Computed values

| crystal | space group | functional | volume [Å³ per atom] | experiment |
|---|---|---|---|---|
| Ti₅Ni₃ | Im-3m, no. 229 | r2SCAN+rVV10 | 13.9 | - |
| TaGa2Al | I4/mmm | r2SCAN+SOC | 15.5 | - |
| MnNiZn₆ | P4/mmm, no. 123 | PET-OMat-S (machine-learned potential) | 13.3 | - |
| ZrCoNiZn | I-4m2 | DFT (PBEsol) | 13.4 | - |
| Hf4S5SeTe2 | Pm | HSE06+D3 | 25.6 | - |
| InRhO₃ perovskite | - | SevenNet-l3i5+D3(BJ) (machine-learned potential) | 11.4 | - |
| AgCuAl | I4mm, no. 107 | DFT (PBEsol) | 14.2 | - |
| ordered Ba₀.₅Ca₀.₅As | P-6m2, no. 187 | PET-OMat-S+D3(BJ) (machine-learned potential) | 30.8 | - |
| OsTlOCl₄ | C2/m, no. 12 | DFT (LDA) | 20.2 | - |
| Na3YCl6 | R-3 | hybrid DFT (HSE06) | 27.0 | Na3YCl6 (P21/c): volume = 25.23 Å³/atom (293 K, diffraction) |
| Ga₄AsPSb₂ | P-1, no. 2 | DFT (r2SCAN) | 20.7 | - |
| Rb2Ni3S4 | Fmmm | DFT (r2SCAN) | 22.3 | - |
| Ti3MoCu2 | P4/mmm | SevenNet-0 (machine-learned potential) | 15.0 | - |
| InGaS₂Se | Cmc2₁, no. 36 | rVV10 | 24.3 | - |
| SrCaAl2O5 | Cm | DFT (r2SCAN) | 11.9 | - |
| Ag₅Cu₂ | R-3m, no. 166 | DFT (PBEsol) | 15.3 | - |
| Nb3Al8 | C2/m | PET-OMAD-S (machine-learned potential) | 15.9 | - |
| TaNb₂Al₉ | C2/m, no. 12 | DFT (r2SCAN) | 15.7 | - |
| Pb₂Sn₂Se₂STe | Pmm2, no. 25 | BEEF-vdW | 30.8 | - |
| Cd2Zn3S5 | Cm | SevenNet-l3i5 (machine-learned potential) | 22.5 | - |
| Fe3GaAl | R-3m | DFT (PBEsol) | 12.9 | - |
| Sn₂HfSiO₆ | R3, no. 146 | rVV10 | 15.6 | - |
| Sr₂ZnGeN | P2₁/m, no. 11 | r2SCAN+D3(BJ)-ATM | 22.9 | - |
| In₆AlGaPtO₈ | F-43m, no. 216 | HISS+SOC | 14.3 | - |